Calculated properties

[SevenNet-0 (machine-learned potential)] TaNb3Pd4 (I4/mmm): volume = 17 A^3/atom
[MACE-MPA-0 (machine-learned potential)] YScAl2N4 (P4mm): volume = 11 A^3/atom
[r2SCAN] La3ScO (Pm-3m): volume = 27 A^3/atom
[BEEF-vdW] NiAs-type AlAs: volume = 19 A^3/atom [experimental value: AlAs (F-43m): volume = 22.67 Å³/atom (diffraction)]
[PET-OMat-S (machine-learned potential)] Ba4SbAs (P4/mmm): volume = 44 A^3/atom
[LDA] Zn2GeSiBiSb3 (P1): volume = 28 A^3/atom
[r2SCAN] Zn2Cu3Ge (R-3m): volume = 13 A^3/atom
[PET-OMat-S (machine-learned potential)] CdCN2 (R-3m), +1.5% isotropic strain within the (11-20) plane: volume = 14 A^3/atom [experimental value: unstrained CdCN2 (R-3m): volume = 13.10 Å³/atom (diffraction)]
[HSE06+D3(BJ)] SiS (Cmc21), +1% isotropic strain within the (010) plane: volume = 22 A^3/atom
[r2SCAN+D3(BJ)-ATM] InBiV2O8 (I-4m2): volume = 13 A^3/atom
[LDA] Zn3WN4 (I-42m), -3% isotropic strain within the (100) plane: volume = 11 A^3/atom
[PBEsol] Cu2HgSiSeS2Te (Cm), ε_[100] = -1.5%, uniaxial: volume = 21 A^3/atom
[r2SCAN] Mg2PbSiBi4 (I-4): volume = 36 A^3/atom
[r2SCAN+D3(BJ)] As2Se3 (Pnma): volume = 25 A^3/atom [experimental value: As2Se3 (P21/c): volume = 25.62 Å³/atom (diffraction)]
[SevenNet-0+D3(BJ) (machine-learned potential)] HgZn3Se2Te2 (P3m1), ε_[11-20] = -1.5%, uniaxial: volume = 27 A^3/atom
[r2SCAN+rVV10] LaAgMgCd4 (P4/mmm): volume = 25 A^3/atom
[PET-MAD-S 1.6 (machine-learned potential)] BeSO4 (I-4), at 1.5 GPa: volume = 11 A^3/atom [experimental value: BeSO4 (I-4) at ambient pressure: volume = 11.59 Å³/atom (diffraction)]
[PET-OMat-S (machine-learned potential)] BiCuO4 (Cmmm), +1% biaxial strain in the (001) plane: volume = 12 A^3/atom
[LDA] HgSn (Pm-3m): volume = 24 A^3/atom
[r2SCAN+rVV10] orthorhombic LaYO3: volume = 15 A^3/atom
[PBEsol] Sb4BNAs4 (I-4): volume = 22 A^3/atom
[PET-OMat-S (machine-learned potential)] CaZnGa2Si (Imm2): volume = 20 A^3/atom
[MACE-MPA-0 (machine-learned potential)] RbTaO3 (R-3): volume = 17 A^3/atom [experimental value: RbTaO3 (C2/m): volume = 16.53 Å³/atom (diffraction)]
[r2SCAN+D3(BJ)-ATM] ZrSnSSe3 (P3m1), at 1.5 GPa: volume = 24 A^3/atom
[PBE0+SOC] stannite Cu2CdGeSe4, -3.6% isotropic strain within the (001) plane: volume = 23 A^3/atom
[LDA] PtIn4 (Pm-3m): volume = 27 A^3/atom
[r2SCAN] Sr2IrH5 (I4mm): volume = 14 A^3/atom
[HSE06] K3YI6 (R-3): volume = 49 A^3/atom
[r2SCAN+D3(BJ)-ATM] LaYPd2O5 (Pm): volume = 13 A^3/atom
[AM05] MgAg2SiSe4 (Pmn21): volume = 25 A^3/atom
[rVV10] K2YO6I (Fm-3m), +3% biaxial strain in the (001) plane: volume = 15 A^3/atom
[PBEsol] LaZrCo2Si2 (P-3m1), -1% isotropic strain within the (0001) plane: volume = 17 A^3/atom